First-principles data

vdW-DF-C09 gives Ni12AlAs3 (space group #123) (remark: doubtful: it includes the strain energy of another functional's geometry) a formation energy of -0.22 eV per atom.
r²SCAN gives AuIn4P2 (space group #12) a mean distance from the In site to its first shell of neighbours of 2.787 Å.
LDA predicts that WMn2Ni (space group #123) has a theoretical band gap of 0.00 eV.
RPA@PBEsol gives Cr2TaNbC4 (space group #65) (remark: doubtful: it includes the strain energy of another functional's geometry) an energy relative to the P2/m order of 32.18 meV/atom.
HSE06 predicts that Cd4SnSiO8 (space group #10) has a volume of 11.9 Å³ per atom.
PBEsol+DMFT gives FeCoPt2Ni4 (space group #115) a theoretical band gap of 0.00 eV.
r2SCAN+rVV10 gives Mo3WTe8 (space group #44) (-1.6% axial strain in the [100] direction) a lattice constant a of 3.490 Å, a lattice constant b of 28.51 Å, a lattice constant c of 6.164 Å, a density of 8.083 g/cm³, a mean distance to the nearest neighbour of 2.717 Å and a shortest distance from W to its first shell of neighbours of 2.719 Å.
MS1 predicts that RaPbCl6 (space group R-3) (on the lattice of RaSnCl6) (remark: doubtful) has an electron effective mass of 0.74 electron masses.
SCAN+rVV10 predicts that krypton (space group #229) has a theoretical band gap of 7.97 eV. As measured, Kr (Fm-3m) has a band gap of 11.59 eV.
SevenNet-l3i5 (machine-learned potential) gives LuFe2CoC (space group #123) a lowest optical phonon at the zone centre (negative if imaginary) of -143.1 cm⁻¹.
r²SCAN gives Y5Se7 (space group #12) a density of 5.303 g/cm³, a mean distance to the nearest neighbour of 2.836 Å, a lattice constant a of 13.37 Å, a lattice constant b of 3.964 Å, a lattice constant c of 12.17 Å and a β of the conventional cell of 104.5 °.
GGA-PBEsol gives ScTi2B6 (space group #191) (cell parameters taken from ScV2B6) an elastic constant C33 of 543.0 GPa, an elastic constant C44 of 308.5 GPa, a Poisson's ratio (Hill average) of 0.137, a longitudinal speed of sound in a polycrystal of 12.34 km/s, a transverse speed of sound in a polycrystal of 8.005 km/s and an elastic Debye temperature of 1293 K.